First-principles data

rev-vdW-DF2 predicts that Zr2Pt3S5Se5 in P3m1 has a density of states N(E) averaged over approximately EF ± 0.4 eV of 0.162 states/eV per atom. DFT-LDA gives tetragonal Sc2Rb2Sb2S in I4/mmm (remark: doubtful: it includes the strain energy of another functional's geometry) a formation enthalpy of -1.10 eV/atom. HSE12s gives Cu2AlGaO4 in R-3m a minimum optical phonon frequency ω_min at the Γ point (imaginary modes negative) of 58.29 cm^-1. TASK predicts that orthorhombic TaLuO4 in Cmc21 (ε_[001] = +1%, uniaxial) has a calculated band gap of 4.58 eV. optB88-vdW predicts that tetragonal Pd4Sr2As3Sb in P-4m2 has a density of states N(E) averaged over approximately EF ± 0.2 eV of 0.514 states/eV per atom. TPSS gives trigonal Cd2CaP2 in P-3m1 (-2% (0001) biaxial strain) a calculated band gap of 0.97 eV. As measured, unstrained Cd2CaP2 (P-3m1) has a band gap of 1.58 eV (powder, photoluminescence). DFT-LDA predicts that rhombohedral CaSbTe3 in R-3 has an electron effective mass m* of 0.44 m_0. PBEsol+U predicts that orthorhombic Cu4CdBaO6 in Pmm2 has a density of states N(E) averaged over approximately EF ± 0.4 eV of 0.294 states/eV per atom. r2SCAN meta-GGA predicts that hexagonal TiC in P-6m2 (remark: doubtful) has a mean carrier speed at the Fermi energy of 2.524 10⁵ m/s. evGW@r2SCAN gives tetragonal Pb3GeSe4 in I4/mmm (in the unit cell of Pb3SnSe4) a calculated Eg^dir of 0.674 eV and a median optical transition energy of 2.777 eV. r2SCAN meta-GGA gives tetragonal GaHg2AgTe4 in I-42m (-0.75% (001) biaxial strain) a length of lattice vector a of 6.413 Å, a c of 12.79 Å, a mass density of 6.873 g/cc, a mean NN distance of 2.711 Å, a min. Ag–1NN distance of 2.787 Å and a longest Ag–X distance (X = first-shell neighbor) of 2.787 Å. HSE06 hybrid DFT predicts that monoclinic Fe2Ca2NaN3 in Cc has a magnetization M of 0.00 μ_B/atom.